DFT results

ScPtP (F-43m, No. 216)
functional: LAK
remark: doubtful: the gap is so narrow that the bands may be inverted
hole mass (harmonic mean over directions): 0.093 m_e

Lu2S (P63mc)
functional: rMS-RPBEl
energy of formation: -1.2 eV/atom

Sr2CaAl (P4mm, No. 99)
functional: HSE06 hybrid DFT
lowest optical phonon at the zone centre (negative if imaginary): 58.58 cm⁻¹

B4N3P (Pm, No. 6)
functional: DFT (PBEsol)
bulk modulus: 286 GPa

InAl5P3N3 (P3m1)
functional: optB88-vdW
calculated band gap: 0.0 eV

Ga4AlBN6 (R3, No. 146)
functional: r2SCAN meta-GGA
lowest optical phonon at the zone centre (negative if imaginary): 165.7 cm⁻¹
mean electronic relative permittivity: 5.165
long-wavelength refractive index (mean over directions): 2.273
birefringence (extraordinary less ordinary index): 0.060

hafnon (hafnium(IV) silicate), +1% uniaxial deformation along [001]
functional: HSE06 hybrid DFT
volume: 11 Å³/atom
expt.: unstrained HfSiO4 (I41/amd): volume = 10.73 Å³/atom (diffraction)

Nb2Pd (Fmmm, No. 69), +1% equibiaxial strain in (100), other strain components zero
functional: HSE06 hybrid DFT
lowest optical phonon at the zone centre (negative if imaginary): 75.19 cm⁻¹

RuPt2Li (P4/mmm, No. 123)
functional: LAK
energy of formation: -0.2 eV/atom

YNiGe (P4/nmm, No. 129)
functional: WC
density of states within about 0.2 eV of the Fermi level: 0.900 states/eV per atom

ordered MgSe0.8Te0.2 (R3m, No. 160)
functional: HSE06 hybrid DFT
energy of formation: -1.3 eV/atom

BaPbSO6 (P312, No. 149)
functional: TASK
remark: doubtful
hole mass (harmonic mean over directions): 4.850 m_e

MgZnSb2O7 (C2, No. 5)
functional: r²SCAN-L
remark: doubtful
hole mass (harmonic mean over directions): 5.381 m_e

Y2LuAlO6 (R-3, No. 148), cell parameters taken from La2LuAlO6
functional: DFT (PBEsol)
calculated band gap: 4.0 eV

Zr4Si2CN (P-3m1, No. 164), -2.25% equibiaxial strain in (0001), other strain components zero
functional: DFT-LDA
density of states within about 0.2 eV of the Fermi level: 0.325 states/eV per atom
energy relative to the unstrained cell: 19.59 meV/atom
mean in-plane stress, positive in tension: -9.715 GPa

Co2RhNi3Mg6 (Immm, No. 71), under biaxial strain of -1% in the (001) plane
functional: r2SCAN meta-GGA
volume: 14 Å³/atom

copper aluminium ditelluride (CuAlTe2) (I-42d, No. 122), under biaxial strain of +3% in the (100) plane
functional: HSE06 hybrid DFT
calculated band gap: 2.0 eV
expt.: unstrained CuAlTe2 (I-42d): band gap = 2.18 eV (single crystal, 80 K, absorption edge from transmission and reflection)

ordered Sr0.25Ca0.75S (Cmmm, No. 65)
functional: r2SCAN meta-GGA
lattice constant a: 8.197 Å
lattice constant b: 11.59 Å
lattice constant c: 4.097 Å
density: 2.868 g/cm³
mean distance to the nearest neighbour: 2.872 Å

Al2Cu2S2TeSe (Cm), on the lattice of Sc2Cu2S2TeSe
functional: HSE06 hybrid DFT
calculated band gap: 1.4 eV

Ga3AlN3Sb (P3m1, No. 156)
functional: r2SCAN meta-GGA
density of states within about 0.2 eV of the Fermi level: 0.117 states/eV per atom

ordered Ge0.25Si0.75 (R-3, No. 148), under biaxial strain of +0.5% in the (0001) plane
functional: LAK
density of states within about 0.2 eV of the Fermi level: 0.033 states/eV per atom

VMo (P4/nmm, No. 129), (4,4) superlattice
functional: r2SCAN meta-GGA
energy of formation: -0.1 eV/atom

Ti3IrRh2 (P4/mmm)
functional: HSE06 hybrid DFT
lowest optical phonon at the zone centre (negative if imaginary): 76.36 cm⁻¹

Au2Cu3 (I4/mmm, No. 139)
functional: SevenNet-0 (machine-learned potential)
remark: doubtful: the cell is unstable against strain in DFT
elastic constant C11: 117.8 GPa
elastic constant C12: 142.2 GPa
elastic constant C13: 140.9 GPa
elastic constant C33: 184.9 GPa
elastic constant C44: 42.05 GPa